| compound | symmetry | system | functional | remark | result | experimental value |
|---|---|---|---|---|---|---|
| FeIrNiGa | F-43m | - | PBEsol | - | N(E) within ~0.2 eV of EF 1.052 states/eV per atom; average electron speed at the Fermi level 2.264 10⁵ m/s; spin polarization around the Fermi energy -64.60 %; largest atomic spin magnetic moment 2.910 μ_B | - |
| SnO | Pmn2_1 | under biaxial strain of -1% in the (100) plane | HSE06+D3(BJ) | - | atomic volume 17.7 A^3/atom | unstrained SnO (P4/nmm): volume 17.46 Å³/atom (diffraction) |
| CsFeI2Br | C2/m | spins parallel | mTASK | - | magnetization M 0.80 μ_B/atom | - |
| La6GeTe3S2 | C2/m | under uniaxial strain of +2.4% in the [010] direction | LDA | - | N(E) within ~0.4 eV of EF 0.439 states/eV per atom | - |
| Sc2MnTeO8 | Cmmm | spins ferromagnetic | r²SCAN | - | largest atomic spin magnetic moment 2.872 μ_B; median of the optical transition energies 6.459 eV | - |
| Co4CuIn | F-43m | - | MACE-MPA-0 (machine-learned potential) | - | atomic volume 13.0 A^3/atom | - |
| HfTaTeSSe2 | C2/m | under biaxial strain of -0.8% in the (010) plane | LDA | - | N(E) within ~0.4 eV of EF 0.412 states/eV per atom | - |
| SiO2 | P6322 | -2% uniaxial strain along [1-100] | HSE06 | - | atomic volume 15.7 A^3/atom | unstrained SiO2 (P3221): volume 12.55 Å³/atom (diffraction) |
| NaScAg2Cl6 | R3 | at a pressure of 6 GPa | LDA | doubtful | hole effective mass (harmonic mean over directions) 2.439 m0 | - |
| Pb3HgSSe3 | Pm | - | HSE06 | - | average of the 4 shortest interatomic distances from the Pb site 2.955 Å | - |
| monoclinic Ba2BiTaO6 | - | under biaxial strain of -1.5% in the (010) plane | LDA | - | theoretical band gap Eg 2.37 eV | Ba2BiTaO6 (R-3): band gap 3.2 eV (film, 40 nm, optical absorption) |
| C2H6Mg | P2_1/c | lattice parameters set to C2H6Zn values | SCAN+rVV10 | - | hole effective mass (harmonic mean over directions) 1.987 m0 | - |
| Zr2Ti2Hg | Cmmm | - | PET-OMat-S (machine-learned potential) | - | bulk modulus B 90 GPa | - |
| K2CaZrSe4 | P2/m | - | PBEsol | - | atomic volume 27.2 A^3/atom | - |
| TaCoNi2 | P4/mmm | - | SevenNet-l3i5 (machine-learned potential) | - | elastic stiffness coefficient c44 71.66 GPa; Poisson's ratio (Hill) 0.378; longitudinal acoustic velocity (polycrystalline average) 5.256 km/s; vt (polycrystal) 2.326 km/s; ΘD (elastic) 338.3 K | - |
| ordered AgSr0.5Ca0.5MgSiN3 | C2 | - | r²SCAN | - | hole effective mass (harmonic mean over directions) 1.510 m0 | - |
| Ru | R-3m | - | LAK | - | theoretical band gap Eg 0.00 eV | Ru (P63/mmc): band gap 0 eV (a metal, no gap) |
| CaLaRu4Ge4 | P4/mmm | - | PBEsol | - | formation energy -0.59 eV per atom | - |
| TaPd | P4/nmm | - | SCAN | - | N(E) within ~0.2 eV of EF 0.493 states/eV per atom; average electron speed at the Fermi level 4.985 10⁵ m/s | - |
| Li4FeN2 | Immm | - | PBEsol | doubtful: this method may have relaxed the cell to another structure than the given one | atomic volume 11.8 A^3/atom | - |
| GaSnO3 | P-31m | lattice parameters set to AlSnO3 values | r²SCAN | - | theoretical lowest direct bandgap 2.783 eV | - |
| CdGeCl4 | C2/m | - | r²SCAN+rVV10 | - | bulk modulus B 22 GPa | - |
| ordered Ga1.5In0.5NAs | Pm | - | PBEsol | - | atomic volume 17.0 A^3/atom | - |
| CoNi4Cu3 | Cmm2 | - | PET-OMat-S (machine-learned potential) | - | bulk modulus B 180 GPa | - |